{"formula": "Cu2Ga2SSe3", "sg": "C2", "xc": "AM05", "volume [Å³ per atom]": 21}
{"formula": "AgCdZn", "sg": "P-6m2", "xc": "LAK", "volume [Å³ per atom]": 19}
{"formula": "zinc-blende boron phosphide", "case": "-1.2% biaxial strain in the (111) plane", "xc": "PBEsol+D3(BJ)", "volume [Å³ per atom]": 11, "measured": "unstrained BP (F-43m): volume 11.68 Å³/atom (diffraction)"}
{"formula": "BaCu2GaS4", "sg": "I-42m", "xc": "r2SCAN", "volume [Å³ per atom]": 21}